Simulation summary

Experiment gives ZrN (Fm-3m) a shear modulus of 159 GPa (NaCl type) and a Young's modulus of 510 GPa (fcc). At the PBEsol level, rock-salt ZrN (Fm-3m) shows a shear modulus of 161 GPa and a Young's modulus of 404 GPa.

According to r²SCAN, CsNaCa6Ge2As2 (P2/m, No. 10) has a density of 2.86 g/cm³, an energy above competing phases of 41 meV/atom and a cohesive energy of 3.16 eV/atom.

At the r²SCAN level, Tl2Mg10Cd4InAlSe16 (Pm) shows a shear modulus of 17 GPa and a Young's modulus of 46 GPa.

According to r²SCAN+rVV10, SnV2I6 (P-3m1, No. 164) has a volume of 35 Å³/atom.

According to r²SCAN, a perovskite SrIrO3(210) slab has a surface energy of 1.2 J/m2.

According to HSE06 (on a learned potential's structures, which DFT didn't relax again where its forces were small, with any size correction from that potential's own relaxations, and in HSE06's lattice), wolframite-type NiMoO4 (remark: here with no correction for the supercell's size) has a migration barrier for O by vacancies along the easiest path, by HSE06 of 1.02 eV.

According to PBEsol, HfGa (Cmcm, No. 63) has a density of 11.37 g/cm³, an energy above competing phases of -26 meV/atom and a states at Fermi level of 0.50 per eV per atom.

According to r²SCAN, a TaTc24Sn4(110) slab (I-43m, No. 217) has a surface energy of 2.5 J/m2.

According to r²SCAN+U, K2CaOsO6 (Fm-3m, No. 225) has a density of 4.70 g/cm³ and an energy above competing phases of -39 meV/atom.

At the r²SCAN+rVV10 level, Hg10TcSiSe4S8 (P1, No. 1) shows a bulk modulus of 27 GPa.

At the r²SCAN level, a TbCo2P(010) slab (Pnma, No. 62) (no spin) shows a surface energy of 1.4 J/m2.

At the r²SCAN level, Zr3V2MnGe3 (Pmmn, No. 59) shows a magnetic moment of 0.0 μB/atom.

Experimentally, BaGe (Cmcm) has a volume of 32.45 Å³/atom (diffraction). At the r²SCAN level, BaGe (P212121) shows a volume of 33 Å³/atom.

According to HSE06, HfSi2P4 (R-3m, No. 166) has a calculated band gap of 0.0 eV.

At the r²SCAN level, Cu2TiF6 (P42/mnm, No. 136) shows a density of 4.35 g/cm³ and a cohesive energy of 4.50 eV/atom.

According to r²SCAN+rVV10, Ag2BeSiTe4 (I-4, No. 82) has a formation energy of -0.2 eV/atom.

At the r²SCAN level, a Ba3Cu4Si2(201) slab (Cmmm, No. 65) shows a surface energy of 0.6 J/m2.

According to r²SCAN+rVV10, K2Ag8MnAl5F28 (P2, No. 3) has a formation energy of -2.8 eV/atom.

According to r²SCAN+rVV10, NaBiSn3(PO4)6 (R3) has a formation energy of -2.2 eV/atom.

At the HSE06 level, Al2Cr2V2O9 (P-3c1, No. 165) shows a volume of 9 Å³/atom.

In the lab, V2O5 (orthorhombic Pmmn) shows an optical gap of 2.08 eV (powder, 300 K, UV-vis diffuse reflectance). According to HSE06, V2O5 (Pnma, No. 62) has a calculated band gap of 3.6 eV.

According to r²SCAN+rVV10, Nb4Tl2C3 (P-3m1) has a formation energy of -0.5 eV/atom.

At the r²SCAN level, PbHf3O8 (P2) shows a volume of 13 Å³/atom.

At the r²SCAN+rVV10 level, irarsite (IrAsS) (P213, No. 198) shows a bulk modulus of 188 GPa.

According to r²SCAN, Na4Mg3CdH12 (P-1) has a binding energy of a hydrogen-like donor of 38.77 meV, an orbital radius of a hydrogen-like donor of 13.3 Å and a static permittivity that screens a point charge of 13.9.

At the r²SCAN level, KCu5Si3 (Cmcm) shows a formation energy of 0.0 eV/atom.

According to r²SCAN, Sc3ZrC2SbHF (P63mc, No. 186) has a volume of 14 Å³/atom.

At the the study of a defect (r²SCAN, against HSE06's band edges) level, Cu_{i} in YScAl2O6 (Pmn21, No. 31) shows a defect's formation energy in mid-gap, under the growth that favours it of 5.42 eV and a mid-gap cost of interstitial Cu from its element of 5.42 eV.

According to DD-r²SCANH with spin-orbit coupling, SnGe2O6 (P42/mnm, No. 136) has a calculated band gap of 4.4 eV.

At the r²SCAN level, Co2Ir5Ge (Amm2) shows a largest atomic moment of 2.08 μB, a magnetisation of 0.00 T, a size of the spin polarisation at Fermi level of 0.00 % and a lead of parallel spins over the best other order of -62 meV per magnetic atom.

According to r²SCAN, a CoBe(210) slab (Pm-3m, No. 221) (no spin) has a surface energy of 3.1 J/m2.

According to r²SCAN, H_{i} in L12 TaCo3 (Pm-3m, No. 221) has a binding energy of one added H atom of 0.28 eV, a volume that one added H atom takes up of 1.0 Å³, a change of the cell's net moment with one H atom added of -0.98 μB and a net moment lost on adding one H atom of 0.98 μB.